DFT results

We ran r2SCAN+SOC on a substitutional Si impurity at the Mo site (6-fold site) in Mo3B2 (space group P4/mbm, tetragonal) (on 1 of 18 sublattice sites) and found that its DOS within ~0.4 eV of E_F is 0.470 states/eV per atom.

We ran PET-OMat-S (machine-learned potential) on a neutral vacancy on the W sublattice in WPd2 (space group Immm, orthorhombic) (supercell of 27 atoms, under palladium-rich conditions) and found that its formation energy is 1.41 eV.

When a substitutional Cd impurity at the Ag site (site 1 of 3) in Ti2Co5Ag3 (space group P3m1, trigonal) (x_Cd = 11.1%) is calculated with r²SCAN, the DOS within ~0.4 eV of E_F is 0.834 states/eV per atom, the spin polarization near the Fermi level is -42.99 %, the total spin magnetic moment of the cell is 27.21 μ_B and the maximum atom-resolved spin moment is 1.986 μ_B.

When a substitutional Ag impurity at the Hg site (site 2 of 3) in ordered Hg0.6Zn0.4Se (space group Cm, monoclinic) (on 1 of 9 sublattice sites) is calculated with HSE06, the computed widest band gap in the vicinity of the Fermi level is 0.342 eV and the computed energy of the lowest unoccupied state relative to the highest occupied state is 0.000 eV.

We ran HSE06 on Mo5Pt4 (110) (space group I4/mmm, tetragonal) (film thickness 5.9 Å) and found that its computed VBM–CBM gap is 0.00 eV.

When Mg3MnO4 (space group I4/mmm) is calculated with r2SCAN+rVV10 (remark: not the ground state), the maximum atom-resolved spin moment is 4.334 μ_B.

We ran rev-vdW-DF2 on MgHg2S3 (100) (space group Cmc2_1, orthorhombic) (film thickness 18.4 Å) and found that its ionization potential is 6.08 eV.

When SrAgBiSe3 (space group P2_1/m, monoclinic) is calculated with PBEsol, the bulk modulus B_0 is 44 GPa.

When SrTeF6 (100) (space group C2/m, monoclinic) (film thickness 4.5 Å) is calculated with r²SCAN, the conduction band minimum below the vacuum level is 2.48 eV.

We ran PBEsol on Sc2TaNbPd12 (space group I4/mmm) and found that its atomic volume is 15.1 Å³ per atom.

When Bi substituting for P in ZnSiPAs (space group I212121) (1 in 8) is calculated with HSE06, the computed widest band gap in the vicinity of the Fermi level is 1.623 eV and the computed energy of the lowest unoccupied state relative to the highest occupied state is 1.623 eV.

We ran PBEsol on V substituting for Ti in L12 TiPd3 (space group Pm-3m) (1 in 8) and found that its spin polarization near the Fermi level is 30.02 % and its maximum atom-resolved spin moment is 1.668 μ_B.

When NbAu2 (001) (space group Cmcm, orthorhombic) (film thickness 7.2 Å) is calculated with r²SCAN, the specific surface energy is 1.17 J/m^2.

When ordered CdSe0.6Te0.4 (100) (space group I-4m2, tetragonal) (film thickness 8.8 Å) is calculated with HSE06, the ionization potential is 5.92 eV.

When CsAgPbF6 (space group P312, trigonal) is calculated with r²SCAN, the formation enthalpy is -2.16 eV per atom.

When tetragonal scheelite BiVO4 is calculated with PET-OMAD-S (machine-learned potential), the atomic volume is 12.6 Å³ per atom. Measurements on BiVO4 (Pbcn) find a volume of 13.51 Å³/atom (diffraction).